DFT results

Task: estimate the r2SCAN meta-GGA result for RuCuAgTi [No. 99].
Answer: cell volume per atom 14.6 Å³/atom

Task: estimate the DFT (PBEsol) result for wurtzite zinc(II) sulfide [No. 186] (-2% uniaxial strain along [0001]).
Answer: cell volume per atom 19.1 Å³/atom
As measured, unstrained ZnS (P63mc) has a volume of 19.81 Å³/atom (diffraction).

Task: estimate the r2SCAN meta-GGA result for fluorite-type scandium dihydride.
Answer: cell volume per atom 9.0 Å³/atom
When ScH2 (Fm-3m) is measured, the volume is 9.12 Å³/atom (diffraction).

Task: estimate the DFT (PBEsol) result for K2HBr [No. 123].
Answer: cell volume per atom 31.1 Å³/atom